DFT results

compound & symmetry & theory & remark & result & expt. \\
\hline
Ag2CuSbO4 & P-1 & r2SCAN+rVV10 & - & largest atomic moment 0.25 μB; magnetisation 0.07 T; size of the spin polarisation at Fermi level 99 %; lead of parallel spins over the best other order 11 meV per magnetic atom & - \\
Ti2S & P-62m & r²SCAN & the magnetic order is undecided & largest atomic moment 0.15 μB; magnetisation 0.07 T; size of the spin polarisation at Fermi level 11 %; lead of parallel spins over the best other order 1 meV per magnetic atom & - \\
tetragonal VSe2O6 & P4cc & r2SCAN+U+rVV10 & the magnetic order is undecided & largest atomic moment 0.72 μB; magnetisation 0.05 T; lead of parallel spins over the best other order -2 meV per magnetic atom & - \\
orthorhombic K3Cu2O5 & Cmmm & r2SCAN+U & - & largest atomic moment 0.92 μB; magnetisation 0.00 T; lead of parallel spins over the best other order -1 meV per magnetic atom & - \\
ZnNi2ZrO5 & C2 & r2SCAN+U & the magnetic order is undecided & largest atomic moment 1.68 μB; magnetisation 0.00 T; lead of parallel spins over the best other order -30.9 meV per magnetic atom & - \\
WFe2 Laves phase & - & r²SCAN & - & largest atomic moment 2.66 μB; magnetisation 1.56 T; size of the spin polarisation at Fermi level 10 %; lead of parallel spins over the best other order 43 meV per magnetic atom & - \\
Ti2SeS2 & Fddd & r2SCAN+rVV10 & the magnetic order is undecided & largest atomic moment 0.45 μB; magnetisation 0.00 T; size of the spin polarisation at Fermi level 0.00 %; lead of parallel spins over the best other order -3 meV per magnetic atom & - \\
MnPtSb & F-43m & r²SCAN & - & largest atomic moment 4.12 μB; magnetisation 0.81 T; size of the spin polarisation at Fermi level 43 %; lead of parallel spins over the best other order 125 meV per magnetic atom & ordered moment 4.02 μB (half-Heusler, for Mn, spin moment only, XMCD sum rules), saturation magnetisation 0.691 T (bulk value, approximate) \\
hexagonal Y2ReFe3 & P63/mmc & r²SCAN & - & largest atomic moment 2.74 μB; magnetisation 0.00 T; size of the spin polarisation at Fermi level 0.00 %; lead of parallel spins over the best other order -61 meV per magnetic atom & - \\
monoclinic Mn3RuGaSb5 & P21/c & r2SCAN+rVV10 & the magnetic order is undecided & largest atomic moment 3.86 μB; magnetisation 0.62 T; size of the spin polarisation at Fermi level 8 %; lead of parallel spins over the best other order 0.0 meV per magnetic atom & - \\
monoclinic Ni2GaAlS5 & C2/m & r2SCAN+rVV10 & - & largest atomic moment 1.27 μB; magnetisation 0.00 T & - \\
trigonal SrFe5OsO11 & P-3m1 & r2SCAN+U & - & largest atomic moment 3.94 μB; magnetisation 0.41 T & - \\
rhombohedral BiNi3O6 & R-3m & r2SCAN+U+rVV10 & - & largest atomic moment 1.05 μB; magnetisation 0.00 T; lead of parallel spins over the best other order -15 meV per magnetic atom & - \\
CuNiRu2O6 & R3 & r2SCAN+U & - & largest atomic moment 1.57 μB; magnetisation 0.34 T; size of the spin polarisation at Fermi level 100 %; lead of parallel spins over the best other order -36 meV per magnetic atom & - \\
hexagonal Cr2InAs3 & P-6m2 & r²SCAN & - & largest atomic moment 3.05 μB; magnetisation 0.00 T; size of the spin polarisation at Fermi level 0.00 %; lead of parallel spins over the best other order -89 meV per magnetic atom & - \\
orthorhombic Fe2S3 & Cmc21 & r2SCAN+rVV10 & - & largest atomic moment 3.31 μB; magnetisation 0.00 T; lead of parallel spins over the best other order -573 meV per magnetic atom & - \\
tetragonal Ba3Mn3Hg2As3 & P4/nmm & r²SCAN & - & largest atomic moment 3.93 μB; magnetisation 0.00 T; size of the spin polarisation at Fermi level 0.00 %; lead of parallel spins over the best other order -274 meV per magnetic atom & - \\
monoclinic Zr3MoN5 & P21/m & HSE06 & - & largest atomic moment 1.08 μB; magnetisation 0.00 T & - \\
triclinic Ni2WAl & P-1 & r²SCAN & the magnetic order is undecided & largest atomic moment 0.35 μB; magnetisation 0.04 T; size of the spin polarisation at Fermi level 16 %; lead of parallel spins over the best other order 0.0 meV per magnetic atom & - \\
BaNdV2O6 & P4/mmm & r²SCAN & 4f moments left out; the magnetic order is undecided & largest atomic moment 1.09 μB; magnetisation 0.00 T; size of the spin polarisation at Fermi level 0.00 % & - \\
MnGaAlTe3Se & P1 & r2SCAN+rVV10 & - & largest atomic moment 4.27 μB; magnetisation 0.00 T; lead of parallel spins over the best other order -8 meV per magnetic atom & - \\
cubic MgMn2Al & Fm-3m & r²SCAN & - & largest atomic moment 3.70 μB; magnetisation 1.34 T; size of the spin polarisation at Fermi level 42 %; lead of parallel spins over the best other order 29 meV per magnetic atom & - \\
tetragonal Ag2CrSi & P4/nmm & r²SCAN & - & largest atomic moment 3.09 μB; magnetisation 0.00 T; size of the spin polarisation at Fermi level 0.00 % & - \\
rhombohedral Fe5Co4Sn & R-3m & r²SCAN & - & largest atomic moment 3.00 μB; magnetisation 1.93 T; size of the spin polarisation at Fermi level 18 %; lead of parallel spins over the best other order 44 meV per magnetic atom & - \\
monoclinic Gd2MoO5 & C2/m & r²SCAN & the magnetic order is undecided & largest atomic moment 6.87 μB; magnetisation 0.70 T; size of the spin polarisation at Fermi level 62 %; lead of parallel spins over the best other order -6 meV per magnetic atom & - \\
monoclinic Na2AgCr2O8 & C2/m & r2SCAN+U & - & largest atomic moment 0.42 μB; magnetisation 0.00 T; lead of parallel spins over the best other order -10 meV per magnetic atom & - \\
tetragonal W2CrCu3 & P4mm & r²SCAN & - & largest atomic moment 3.04 μB; magnetisation 0.02 T; size of the spin polarisation at Fermi level 1 % & - \\
inverse spinel NiAl2O4 & P4122 & r²SCAN & - & largest atomic moment 1.63 μB; magnetisation 0.00 T; lead of parallel spins over the best other order -5 meV per magnetic atom & - \\
tetragonal K2Na2VMo3O12 & P4mm & r²SCAN & - & largest atomic moment 0.37 μB; magnetisation 0.00 T; size of the spin polarisation at Fermi level 0.00 %; lead of parallel spins over the best other order -5 meV per magnetic atom & - \\
monoclinic SrIrO4 & P2/c & r²SCAN & - & largest atomic moment 0.86 μB; magnetisation 0.00 T; lead of parallel spins over the best other order -232 meV per magnetic atom & - \\
FeAs & I4/mmm & r2SCAN+rVV10 & - & largest atomic moment 2.49 μB; magnetisation 0.00 T; size of the spin polarisation at Fermi level 0.00 %; lead of parallel spins over the best other order -12.3 meV per magnetic atom & FeAs (orthorhombic MnP-type, Pnma): ordered moment 0.5 μB (powder, for Fe, 12 K, neutron diffraction) \\
Lu3O4 & Pnma & r²SCAN & - & largest atomic moment 0.09 μB; magnetisation 0.00 T & - \\